Computed values

spinel Ni2GeO4, biaxially strained by +1.5% in the (001) plane
functional: mBJ
net moment: 0.6 μB per atom

stannite Cu2MnSnS4 (I-42m)
functional: DFT-LDA
net moment: 0.6 μB per atom
experimental value: saturation moment per atom = 0.5875 μB (in a saturating field, 1.4 K, vibrating-sample magnetometry)

CrO2 (Pbcn)
functional: GGA-PBEsol
net moment: 0.7 μB per atom
experimental value: CrO2 (P42/mnm): saturation moment per atom = 0.677 μB (extrapolated to 0 K)

SmPd2Ga2 (I4/mmm), -0.8% uniaxial strain along [100]
functional: GGA-PBE
net moment: 1.2 μB per atom

Ti3VO8 (C222), -3% axial strain in the [100] direction
functional: GGA-PBEsol
net moment: 0.1 μB per atom

ordered Sc0.5Al0.5Fe2N (P-6m2)
functional: GGA-PBEsol
remark: not the ground state
net moment: 0.2 μB per atom

FePtPdNi (Pmmm), biaxially strained by -1.5% in the (010) plane
functional: LAK
net moment: 1.3 μB per atom

ilmenite-type MnSnO3, biaxially strained by -3% in the (0001) plane
functional: mBJ
net moment: 0.0 μB per atom

NaCrO2 (C2/m), -4.5% biaxial strain in the (001) plane
functional: GGA-PBEsol
net moment: 0.0 μB per atom

CoPd2NiAl4 (I4mm)
functional: GGA-PBEsol
net moment: 0.1 μB per atom

spinel CdCr2S4 (Fd-3m)
functional: r2SCAN meta-GGA
net moment: 0.9 μB per atom
experimental value: saturation moment per atom = 0.86 μB (spinel)

MgMnSe2 (P-4m2), at a pressure of 1 GPa
functional: r²SCANh
net moment: 0.0 μB per atom